BEEF-vdW gives P substituting for O in Sr2CoO2Br2 (I4/mmm) (1 in 10) an average DOS within approximately ±0.4 eV of the Fermi level of 0.310 states/eV per atom, a spin polarization near the Fermi level of -68.17 %, a net spin magnetic moment per cell of 12.91 μ_B and a highest spin magnetic moment among all atomic sites of 2.249 μ_B.
HSE06@PBE predicts that the (0001) surface of ilmenite-type ZnSnO3 (R-3) (14.0 Å film) has a computed energy gap of 3.6 eV. Experimentally, bulk ZnSnO3 (R-3) has an optical gap of 3.7 eV (at an unstated temperature, by optical absorption).
OFR2 gives Sc$_{8}$C$_{4}$Sb$_{2}$AsP (Imm2) (remark: doubtful: it includes the strain energy of another functional's geometry) a formation energy per atom of -0.9 eV/atom.
r2SCAN+SOC predicts that Ti2Ir3Pt3 (Pmmm) has an average DOS within approximately ±0.4 eV of the Fermi level of 0.460 states/eV per atom.
r2SCAN+rVV10 predicts that a (11$\bar{2}$0) slab of BaOsF$_{6}$ (R$\bar{3}$m) (slab thickness = 11.3 Å) has an electron affinity χ of 5.3 eV.
DD-RSH-CAM gives Zn3Mo2O9 (P21/m) a computed max. energy gap near E$_{F}$ of 6.507 eV and a computed gap between the highest occupied and lowest unoccupied levels of 6.507 eV.
mBEEF predicts that Pt$_{7}$Ga$_{2}$Sn (I4/mmm) has an average DOS within approximately ±0.2 eV of the Fermi level of 0.338 states/eV per atom.
MACE-MPA-0 (machine-learned potential) gives Co$_{3}$Pt$_{3}$Ni (R3m) (remark: without LO-TO splitting) a highest-frequency Γ mode without LO–TO splitting of 245 cm-1.
DFT (LDA) gives a (101) slab of Zr$_{2}$N$_{2}$O (I4/mmm) (slab thickness = 11.3 Å) an electron affinity χ of 3.3 eV.
AM05 gives the point defect $\mathrm{Au_{Ag}}$ in Pt$_{3}$Ag (P$\bar{6}$m2) (sublattice concentration 1/9) an average DOS within approximately ±0.4 eV of the Fermi level of 1.172 states/eV per atom.
r2SCAN+SOC gives a (100) slab of NbW$_{4}$Mo (Cmm2) (slab thickness = 9.5 Å) (remark: doubtful: it includes the strain energy of another functional's geometry) a surface energy of 3.9 J/m².
rev-vdW-DF2 gives a 2D sheet of YAsS$_{4}$ (P$\bar{1}$) (1-layer slab) a cleavage energy of 0.3 J/m².
r2SCAN+SOC predicts that a (110) slab of NbCu$_{2}$Zn$_{3}$ (P4/mmm) (slab thickness = 6.0 Å) (remark: doubtful: it includes the strain energy of another functional's geometry) has a surface energy of 1.7 J/m².
HSE06+D3(BJ) predicts that AgNCO (P21/m) has an onset energy of strong light absorption (abs. coeff. 10/μm) of 4.154 eV, an optical reflectance for 589 nm light of 12.92 %, an index of refraction n for 589 nm light of 2.122, an Im(ñ) at 589 nm of 0.000, an index of refraction n for 193 nm light of 1.852 and an Im(ñ) at 193 nm of 1.869.
PBE0 predicts that Al$_{3}$Ga$_{2}$N$_{3}$As$_{2}$ (C2) (remark: doubtful: it includes the strain energy of another functional's geometry) has a ΔH$_{mix}$ relative to Ga$_{5}$N$_{3}$As$_{2}$ (C2) and Al$_{5}$N$_{3}$As$_{2}$ (C2) of 33.90 meV/atom.
DFT (r2SCAN) predicts that the point defect $\mathrm{Ca_{Sr}}$ (3-fold site) in Sr$_{5}$Pt$_{2}$Sn (I4/mcm) (10% Ca doping) has an average DOS within approximately ±0.4 eV of the Fermi level of 0.530 states/eV per atom.
hybrid DFT (HSE06) gives Lu substituting for V in B2 VRu (Pm-3m) (25% Lu) (remark: doubtful) a spin polarization near the Fermi level of 65.09 %, a net spin magnetic moment per cell of 2.615 μ_B and a highest spin magnetic moment among all atomic sites of 1.617 μ_B.
DD-PBE0 predicts that the point defect $\mathrm{S_{Se}}$ (site 1 of 2) in BaGa$_{2}$Se$_{4}$ (Cccm) (sublattice concentration 1/16) has a computed max. energy gap near E$_{F}$ of 3.148 eV and a computed gap between the highest occupied and lowest unoccupied levels of 3.148 eV.
hybrid DFT (HSE06) gives a (001) slab of TiWSi (Pnma) (slab thickness = 8.0 Å) a computed energy gap of 0.0 eV.
hybrid DFT (HSE06) predicts that HgZn$_{2}$STe$_{2}$ (P3m1) has a computed max. energy gap near E$_{F}$ of 0.499 eV and a computed gap between the highest occupied and lowest unoccupied levels of 0.499 eV.
DFT-PBEsol predicts that the point defect $\mathrm{Co_{Mo}}$ in MoB (C2/c) (sublattice concentration 1/14) has an average DOS within approximately ±0.4 eV of the Fermi level of 0.462 states/eV per atom.
OFR2 predicts that the point defect $\mathrm{v_{Rh}}$[0] (next to 6 Ga and 3 Mg) in MgRhGa (P31m) (supercell of 27 atoms) has an average DOS within approximately ±0.4 eV of the Fermi level of 0.393 states/eV per atom.
HLE17 predicts that a (001) slab of Hf$_{2}$Sb (I4/mmm) (slab thickness = 18.9 Å) has a work function Φ of 4.2 eV.
DFT-PBEsol gives a (0001) slab of Pd$_{3}$Au$_{3}$Ag (P6$_{3}$/m) (slab thickness = 11.7 Å) an average DOS within approximately ±0.2 eV of the Fermi level of 0.768 states/eV per atom.
DFT-PBEsol predicts that the point defect $\mathrm{Sn_{In}}$ (site 8 of 8) in Mg$_{2}$In$_{4}$Ga (P1) (sublattice concentration 1/16) has a substitutional energy of -0.1 eV.
PBEsol+DMFT predicts that a (010) slab of Y$_{3}$CoTe (P2$_{1}$/m) (slab thickness = 3.9 Å) has a largest screened d-shell local moment in the paramagnetic phase of 0.102 μ_B, a largest equal-time local magnetic moment of any d shell of 1.408 μ_B and a quasiparticle mass renormalization of 1.042.
MACE-MPA-0 (machine-learned potential) predicts that a neutral Ge vacancy in SnGe2Si5 (I-42m) (32-atom cell, from the pure elements) has an E$_{f}$ of 2.5 eV.
hybrid DFT (HSE06) gives ScInN$_{2}$ (Pmma) a computed energy gap of 1.9 eV.
PET-OMat-S (machine-learned potential) gives SrPdCuAsSb (P4/nmm) a minimum optical phonon frequency ω$_{min}$ at the Γ point (imaginary modes negative) of 40.83 cm-1.
MS-PBEl gives a (100) slab of RbSr$_{2}$BiO$_{5}$ (Immm) (slab thickness = 8.5 Å) an ionisation energy of 4.1 eV.
r2SCAN+D3(BJ) predicts that a (11$\bar{2}$0) slab of K$_{3}$Cl$_{2}$I (P$\bar{3}$m1) (slab thickness = 6.9 Å) has a surface energy of 0.3 J/m².
DFT (LDA) predicts that a (10$\bar{1}$0) slab of YNi$_{2}$In (P6$_{3}$/mmc) (slab thickness = 7.5 Å) has an average DOS within approximately ±0.2 eV of the Fermi level of 0.723 states/eV per atom.